Computed values

CuBiS3 [R-3c, #167], under 6 GPa pressure by DFT-PBEsol → average volume per atom 17.9 Å^3/atom
K2NiO2 [I4/mmm, #139] by WC → magnetization M 0.40 μB/atom
YNbN2S [P-6m2, #187], under uniaxial strain of -0.5% in the [0001] direction by DFT-PBE → average volume per atom 15.0 Å^3/atom
monoclinic WO3 [P2_1/c, #14], under uniaxial strain of +1% in the [010] direction by DFT-PBEsol → lattice constant a 7.528 Å, length of lattice vector b 7.573 Å, c-axis lattice parameter 7.690 Å, calculated density 7.025 g/cc, mean nearest-neighbour distance 1.810 Å, shortest bond length from W to its first coordination sphere 1.798 Å; vs experimental value: WO3 (monoclinic, P21/c): a = 7.297, b = 7.528, c = 7.68 Å (powder, P21/n setting, XRD Rietveld refinement, on the paper's own axes); unstrained WO3 (monoclinic, P21/c): density = 7.2 g/cm³
ZrPd5 [F-43m] by DFT-PBEsol → average volume per atom 15.9 Å^3/atom
RuPtO4 [Cmmm], +0.5% uniaxial strain along [010] by DFT-PBE → density of states N(E) averaged over approximately EF ± 0.2 eV 0.613 states/eV per atom
FeCoB2 [I-4m2, #119] by DFT (LDA) → density of states N(E) averaged over approximately EF ± 0.2 eV 0.594 states/eV per atom, spin polarization near the Fermi level -39.74 %, max. atomic spin moment ms 1.315 μ_B
Ta4WC5 [I4/m], +3% uniaxial strain along [001] by DFT-PBE → lattice constant a 7.007 Å, c-axis lattice parameter 4.586 Å, calculated density 14.27 g/cc, mean nearest-neighbour distance 2.203 Å, shortest bond length from Ta to its first coordination sphere 2.199 Å, distance from Ta to its farthest first-shell neighbor 2.293 Å